Simulation summary

r2SCAN gives a (110) slab of Sc₂AgGa in P4/mmm (9.3 Å thick film) a work function of 3.79 eV. r2SCAN0 predicts that Sb2Se2Te in R-3m has a computed widest gap near the Fermi level of 1.307 eV and a computed gap between filled and empty levels of 1.307 eV. DD-RSH-CAM predicts that La₂FeAlO₆ in R3̄ (remark: not the ground state) has a computed widest gap near the Fermi level of 5.823 eV, a computed gap between filled and empty levels of 5.823 eV and a largest spin moment on one atom of 4.368 μB. LDA predicts that arsenic incorporated on the phosphorus sublattice (As_P) in V₃P in Pm3̄n (site fraction 1/8) has a density of states within about 0.4 eV of the Fermi level of 0.823 states/eV per atom. rVV10 predicts that Ag₂IrBr₆ in R3̄ has a volume of 26.6 Å³ per atom. vdW-DF-C09 gives Pd3AgSe6 in R3 (remark: doubtful) a density of states within about 0.4 eV of the Fermi level of 0.474 states/eV per atom. Experiment gives LaRuSn3 (Pm-3n) a volume of 23.34 Å³/atom (diffraction). PET-OMat-S (machine-learned potential) predicts that LaRuSn₃ in I4mm has a volume of 25.7 Å³ per atom. r2SCAN gives a (001) slab of CsVSe₂ in C2/c (8.0 Å thick film) a magnetic moment of 0.50 μB per atom. HSE06 gives a (101̄0)-oriented film of Zr₆Ga₂Al (about 13 Å thick, orientation given in the ordered crystal's axes, with zinc in place of the outermost gallium) a work function of 3.59 eV. r2SCAN gives Ni6TiSi2Ge2 in Amm2 a density of 7.428 g/cm³, a mean distance to the nearest neighbour of 2.300 Å, a lattice constant a of 3.514 Å, a lattice constant b of 6.636 Å, a lattice constant c of 11.53 Å and a mean distance from Ge to its 6 nearest neighbours of 2.370 Å. PBEsol predicts that Si substituting for Al (site 2 of 3) in Al2S3 in R-3 (1 in 16) (remark: doubtful: the moment doesn't fit the electron count, so bands are partly filled on this k-mesh) has a net spin moment of the cell of 0.508 μB and a largest spin moment on one atom of 0.123 μB. HSE06 predicts that a (100) film of Co3PtNi2 (about 11 Å thick (on the ordered crystal's own axes)) has a work function of 4.19 eV. r2SCAN predicts that gold incorporated on the silver sublattice (AuAg) in Hf₄CoAg in P4/mmm (site fraction 1/4) has a lattice constant a of 3.184 Å, a lattice constant c of 11.30 Å, a mean distance from the doped site to its 12 nearest neighbours of 3.051 Å and a change in volume per atom of -0.185 %. mBEEF predicts that Hf₄NO in P2₁/c has a density of states within about 0.4 eV of the Fermi level of 0.429 states/eV per atom. r2SCAN gives a neutral hydrogen vacancy defect (VH) (site 1 of 2) in AgH₂SO₅ in P1̄ (36 atoms/cell) a net spin moment of the cell of 1 μB and a largest spin moment on one atom of 0.503 μB. PBEsol predicts that Sc4FeBi in C2/c has a volume of 22.0 Å³ per atom. PBEsol gives a (100)-oriented film of LaTaGe (about 8 Å thick, orientation given in the ordered crystal's axes, with yttrium in place of the outermost lanthanum) a work function of 3.80 eV. r2SCAN gives CoCu₃Ni in Cm a volume of 11.2 Å³ per atom. r2SCAN predicts that ScTi₄Ir₅ in P4/mmm has a density of states within about 0.2 eV of the Fermi level of 0.739 states/eV per atom. r2SCAN gives a neutral lanthanum vacancy defect (VLa) (next to 4 As and 2 Se) in La₄As₃Se in P2/c (32-atom cell, μ_i = μ_i(pure element)) a formation energy of 4.57 eV. rev-vdW-DF2 gives H₂AlCl₅ in P1 a computed band gap of 5.08 eV. LDA predicts that arsenic incorporated on the nitrogen sublattice (AsN) in Nb₂CN in Cmc2₁ (site fraction 1/8) (remark: doubtful: it includes the strain energy of another functional's geometry) has a substitution energy of 4.54 eV. optPBE-vdW gives a (112̄0) slab of Ni₂Ag₂In₅Bi in P3m1 (9.0 Å thick film) a work function of 4.21 eV. rev-vdW-DF2 predicts that a (010) slab of Zr₂IrP in P2₁/m (7.6 Å thick film) (remark: doubtful: it includes the strain energy of another functional's geometry) has a surface energy of 2.04 J/m². PET-OMat-S (machine-learned potential) predicts that ScAu₃ in Pmmn has a lowest optical phonon at the zone centre (negative if imaginary) of 51.69 cm⁻¹. optPBE-vdW gives a (100) slab of BaCuAs in I4₁md (11.0 Å thick film) a work function of 3.30 eV. r2SCAN gives a neutral nitrogen vacancy defect (VN) (next to 3 Ti and 3 Zr) in HfZrTi₂N₄ in R3̄m (32 atoms/cell) a mean outward shift of the defect site's first shell of neighbours of 0.067 Å and a largest shift of a host atom of 0.101 Å. LAK gives a (010) slab of Sn₂GeSi in P2₁/m (d_slab = 8.6 Å, hydrogen termination) an electron affinity of 3.21 eV. PET-OMat-S (machine-learned potential) gives Hf₂CoNi₆ in C2/m a bulk modulus of 189 GPa. HSE06 gives Ba₂AuP in R3̄m a formation energy of -0.96 eV per atom. PBEsol gives sulfur incorporated on the carbon sublattice (SC) (next to 6 Ti) in HfTi₄C₂N₃ in R3m (site fraction 1/8) a substitution energy of 0.14 eV. HSE06 gives nickel incorporated on the cobalt sublattice (NiCo) in TaMnCoGa in F4̄3m (site fraction 1/8) a computed widest gap near the Fermi level of 0.817 eV and a computed gap between filled and empty levels of 0.000 eV.